With r²SCAN, we obtain for niobium(V) oxide in C2/m, #12 (+2% axial strain in the [001] direction) a theoretical minimum direct energy gap of 3.198 eV. Measurements on unstrained Nb2O5 (orthorhombic T-phase, Pbam) find a band gap of 3.42 eV (powder, UV-vis spectroscopy).
Calculations on ordered In0.5Al0.25Ga0.25Te in I-42m, #121 with evGW0@r2SCAN yield a theoretical minimum direct energy gap of 0.577 eV.